DFT results

| Crystal | Space group | Functional | Remark | Volume [A^3/atom] | measured |
|---|---|---|---|---|---|
| Ga<sub>2</sub>Zr<sub>2</sub>Hf | P4/mbm, #127 | PET-OMat-S (machine-learned potential) | - | 19.9 | - |
| Hf<sub>2</sub>BC<sub>3</sub> | Imm2, #44 | MACE-MPA-0 (machine-learned potential) | - | 9.2 | - |
| AlBiSe | P21/m | r2SCAN+D3(BJ) | - | 29.9 | - |
| MgCd2O3 | Cc | GGA-PBEsol | - | 14.5 | - |
| Ga<sub>6</sub>Ir<sub>4</sub>Y | I-42m, #121 | r²SCAN | - | 17.9 | - |
| NbS<sub>2</sub>H | R3m, #160 | r2SCAN+D3(BJ) | - | 14.9 | - |
| Ba4Sr3CaBi4 | I-42m | PET-OMat-S (machine-learned potential) | - | 42.8 | - |
| Cu3Au-type Pd<sub>3</sub>Pu | - | MACE-MPA-0 (machine-learned potential) | - | 17.9 | volume 17.17 Å³/atom (diffraction) |
| PdRh<sub>4</sub> | Immm, #71 | MACE-MPA-0 (machine-learned potential) | - | 14.4 | - |
| ThNCl | P4/nmm, #129 | r2SCAN+D3(BJ)-ATM | - | 19.4 | - |
| YErNi6Si4 | P6/mmm | HSE | not the ground state; doubtful: the cells may be in different spin or electronic states, so their differences needn't come from the stated change | 13.8 | - |
| Y<sub>2</sub>La<sub>4</sub>PSb<sub>5</sub> | P-1, #2 | PET-OMat-S (machine-learned potential) | - | 32.0 | - |
| SnAg<sub>2</sub>BaTe<sub>2</sub>SSe | P1, #1 | r²SCAN | - | 30.8 | - |
| GaPdPtFe<sub>2</sub>Si | P4mm, #99 | SevenNet-0 (machine-learned potential) | - | 13.2 | - |
| SnInNi<sub>2</sub>Cu<sub>4</sub> | Imma, #74 | GGA-PBEsol | - | 13.3 | - |
| BiIn<sub>2</sub>O<sub>2</sub> | Fmmm, #69 | MACE-MPA-0 (machine-learned potential) | - | 19.5 | - |
| MoTi<sub>2</sub>Mg | P4/mmm, #123 | optPBE-vdW | - | 17.8 | - |
| Zn<sub>4</sub>BeS<sub>3</sub>Te<sub>2</sub> | R3m, #160 | HSE | - | 22.3 | - |
| Au<sub>4</sub>La | I4/mmm, #139 | vdW-DF | - | 23.3 | - |
| RuMgO<sub>3</sub> | P6<sub>3</sub>22, #182 | MACE-MPA-0 (machine-learned potential) | - | 11.4 | - |
| ThPo<sub>2</sub>Br<sub>2</sub> | C2/m, #12 | PET-MAD-S 1.6 (machine-learned potential) | - | 36.4 | - |
| Nb5GaSn2 | C2/c | PET-MAD-S 1.6 (machine-learned potential) | - | 18.4 | Nb5GaSn2 (I4/mcm): volume 18.13 Å³/atom (diffraction) |
| Zn<sub>3</sub>PtPd<sub>3</sub>Sc<sub>2</sub> | Cm, #8 | r²SCAN | - | 15.6 | - |
| Zn<sub>2</sub>HgCdTe<sub>4</sub> | I-4, #82 | SCAN+rVV10 | - | 30.8 | - |